Simulation summary

AlCHfNb (space group #186); PW91; density of states within about 0.4 eV of the Fermi level: 0.322 states/eV per atom
HfZrS4 (space group P2/m), -1% biaxial strain in the (100) plane; PBE+D3(BJ); lowest optical phonon at the zone centre (negative if imaginary): 65.49 cm⁻¹
MoSTe (space group #160); PBE+D3(BJ); energy of formation: -0.59 eV per atom
fluorite-type Cl$_{2}$Sr (space group #225), -1% biaxial strain in the (001) plane; r2SCAN+D3(BJ)-ATM; volume: 27.7 Å³ per atom [lab value: unstrained Cl2Sr (Fm-3m): volume 28.30 Å³/atom (diffraction)]
Li$_{4}$Mn$_{3}$Nb$_{3}$O$_{16}$Te$_{2}$ (space group #8), +2.4% uniaxial strain along [010], other dimensions held; r2SCAN (remark: not the ground state); mean electron mass: 2.47 electron masses
rutile O$_{2}$Ti (space group #136), +1.5% biaxial strain in the (110) plane; TPSS; computed smallest direct gap: 2.121 eV [lab value: unstrained O2Ti (rutile, P42/mnm): smallest direct gap 3.2 eV]
AlTaO4 (space group Cmc21), +1.5% biaxial strain in the (001) plane; PBEsol (remark: doubtful); hole mass (harmonic mean over directions): 1.171 m_e
KMn$_{2}$O$_{6}$Rb$_{3}$ (space group #193); PBE+U; energy of formation: -1.59 eV per atom